crystal, space group, case, functional, remark, result, measured
Zr6Y2N7, Fm-3m, -, DFT-PBEsol, -, shear modulus of elasticity 142 GPa; Young modulus 349 GPa, -
InGeTe, R-3m, temperature: 300, "Boltzmann equation in PET-MAD, on a structure that the potential relaxed and DFT didn't", -, average phonon linewidth as a percentage of frequency at 300 K from a BTE calculation with a machine learning potential (MLP) 0.60 %; MLIP-BTE fraction of phonon thermal conductivity arising from intermode tunneling at 300 K 0.00 %; fraction of the scattering of heat-carrying phonons arising from four-phonon (4ph) processes at 300 K in a Boltzmann transport calculation with a machine learning interatomic potential (MLIP) 19.0 %; MLIP-BTE mean free path Λ50 at 50% thermal conductivity accumulation at 300 K 80.2 nm, -
TaIn3S2, R3m, -, r²SCAN+rVV10, -, hyperbolic bandwidth 0.00 eV; chroma in the L*a*b* color space 8; L* 84; a* (CIE 1976 L*a*b*) 4; CIELAB b* 6; minimum plasma frequency over polarization directions 1.51 eV, -
In2HgS2, P-3m1, -, DFT-HSE06, -, computed bandgap energy 0.96 eV, -
Li2CuVSe4, P-42m, temperature: 300, DFT-r2SCAN, -, "κL,c(300 K) from DFT (r2SCAN) + phonon BTE 7.12 W m⁻¹ K⁻¹", -
BePO2N, Cc, -, DFT-r2SCAN, -, formation energy from the elements -2.08 eV atom⁻¹, -
In3O2, P-3m1, "wavelength: 633, thickness: 10", DFT-PBEsol, -, polarization-dependent reflectance difference (633 nm) 51 points; a* − b* 2.0, -
Pb4TeF6, R-3m, -, DFT-HSE06, -, computed bandgap energy 2.41 eV, -
Ni3Ca2Ge, R-3m, -, r²SCAN+rVV10, -, average volume per atom 15.7 Å³/atom, -
AgI, F-43m, -, DFT-r2SCAN, -, average volume per atom 35.5 Å³/atom, volume = 34.31 Å³/atom (diffraction)
MoTiGdNaO6, P2_1, -, r²SCAN+U, the magnetic order is undecided, net magnetization 0.00 μB/atom, -
Li2GeS3, Cmc2_1, -, DFT-r2SCAN, -, electron density-of-states effective mass 1.99 mₑ; DOS effective mass md* for holes 2.26 mₑ; minimum CB to CB+1 separation ΔE_min around the CBM 0.19 eV; lightest principal electron mass 0.68 mₑ; largest principal value of the conduction-band effective mass tensor 1.10 mₑ; splitting between the spin-up and spin-down conduction band minima 0.00 eV, -
BiIn, P-6m2, -, r²SCAN+rVV10, -, average volume per atom 29.7 Å³/atom, BiIn (P4/nmm): volume = 29.88 Å³/atom (diffraction)
Ga2SbAs, Pmn2_1, (1 2 2) facet, r²SCAN+rVV10, -, surface energy σ 0.74 J/m², -
KBi3, Pm-3m, -, r²SCAN+rVV10, -, K0 42 GPa, -
InFeBi2O6, R3, -, r²SCAN+U, -, K0 100 GPa, -
AgCuAl2Se4, I-42m, -, DFT-HSE06, -, formation energy from the elements -0.76 eV atom⁻¹, -
VTaO5, Cc, -, r²SCAN+U, -, formation energy from the elements -2.72 eV atom⁻¹, -
Ag2CaSi2, Pmma, -, DFT-r2SCAN, -, K0 80 GPa, -
SnSr3I2, Fddd, -, strained cells' stresses (r²SCAN+rVV10), -, AMSET input longitudinal modulus 38 GPa, -
2H-TaS2, -, -, DFT-r2SCAN, -, width of the transparency window above the lowest plasmon 0.27 eV; hyperbolic bandwidth 0.46 eV; chroma in the L*a*b* color space 8; L* 56; a* (CIE 1976 L*a*b*) 2; CIELAB b* -8, -
TiZrCu2Gd2La2O12, P2_1, -, r²SCAN+U, -, average volume per atom 12.5 Å³/atom, -
Pb3Sb4O9, R3, -, DFT-HSE06, -, computed bandgap energy 3.04 eV, -
LuC, Fm-3m, "wavelength: 633, thickness: 10", DFT-r2SCAN, -, polarization-dependent reflectance difference (633 nm) 0 points, -